ferroelectric CsH2AsO4: theory against experiment

Volume
- calculated, SevenNet-l3i5 (machine-learned potential): 16.77 Å³/atom
- calculated, GGA-PBE: 16.86 Å³/atom
- calculated, HSE: 16.32 Å³/atom
- calculated, the RPA on the volume (on r²SCAN's orbitals): 16.18 Å³/atom
- calculated, r²SCAN+rVV10: 15.49 Å³/atom
- calculated, r²SCAN: 16 Å³/atom
- calculated, GGA-PBEsol: 15.63 Å³/atom
- expt.: 15.72 Å³/atom (diffraction)